DFT results

La3RuIn(10-10) surface [P6_3/mmc, no. 194], 19.5 Å thin film by r2SCAN meta-GGA => electronic density of states near the Fermi level (within about 0.2 eV) 0.668 states/eV per atom
NbSn2 [I4/mmm] by vdW-DF2 => electronic density of states near the Fermi level (within about 0.2 eV) 0.403 states/eV per atom, average Fermi velocity 5.637 10⁵ m/s
Eu2PtCuAl4 [Pm, no. 6] by r2SCAN meta-GGA => calculated band-gap energy 0.00 eV
CaPtPdGa5(010) surface [Imm2, no. 44], 11.0 Å thin film by GGA-PBEsol => electronic density of states near the Fermi level (within about 0.2 eV) 0.444 states/eV per atom
CdCN2 [C2/m] by SCAN+rVV10 => atomic volume 13.1 Å^3/atom; vs experiment: CdCN2 (R-3m): volume = 13.10 Å³/atom (diffraction)
Cs2Li3At5 [C2/m], (010) surface, 9.6 Å film by r2SCAN meta-GGA => E_surf 0.12 J/m²
Al3PAs2(100) surface [I-4m2, no. 119], 7.9 Å thin film by r2SCAN meta-GGA => calculated direct band gap 1.968 eV
NbCoSi [P4/nmm, no. 129] by GGA-PBEsol => electronic density of states near the Fermi level (within about 0.4 eV) 0.538 states/eV per atom
HfTiS2Se2 [Pm, no. 6], two-dimensional crystal, 1L by r2SCAN+rVV10 => VBM depth below vacuum 5.88 eV
ScPtZn [Cmcm] by r2SCAN meta-GGA => electronic density of states near the Fermi level (within about 0.4 eV) 0.457 states/eV per atom
Ba3CaFe2O9 [P-3m1, no. 164] by HSE06 hybrid DFT => calculated largest eigenvalue gap in the neighborhood of the Fermi level 2.218 eV, calculated energy gap between occupied and unoccupied states 2.218 eV, maximum spin magnetic moment on a single atom 2.708 Bohr magnetons
Zn6S3Se2Te [P3m1] by HSE06 hybrid DFT => calculated largest eigenvalue gap in the neighborhood of the Fermi level 1.174 eV, calculated energy gap between occupied and unoccupied states 1.174 eV
RuPd2O6 [P-31m, no. 162] by r2SCAN+rVV10+SOC => magnetic moment per atom 0.22 Bohr magnetons per atom
MnGa2O4(010) surface [C2/m, no. 12], 4.5 Å thin film by HSE06 hybrid DFT (remark: not the ground state) => calculated band-gap energy 2.13 eV
BaCu2P4 [Fddd, no. 70], oxygen on the phosphorus site (OP), site fraction 1/24 by GGA-PBEsol => electronic density of states near the Fermi level (within about 0.4 eV) 0.185 states/eV per atom
PtNi3 [Cmmm] by GGA-PBEsol => electronic density of states near the Fermi level (within about 0.4 eV) 1.500 states/eV per atom, spin polarization near the Fermi level -52.31 %, maximum spin magnetic moment on a single atom 0.723 Bohr magnetons